Calculated properties

Compound  Symmetry  experiment  Functional  Result
barium orthosilicate (Ba2SiO4)  Pnma  refractive index 1.83 (at 589 nm, greatest principal value, immersion)  r2SCAN shifted to the HSE06 gap  n(0) 1.70; high-frequency dielectric constant 2.88; index of refraction at 589 nm 1.72; double refraction at long wavelengths 0.006; 589 nm birefringence 0.008; Abbe value 50
La-Pt-Au compound La2PtAu2  C2/m  -  r²SCAN  DOS at the Fermi level (SOC included) 0.54 per eV per atom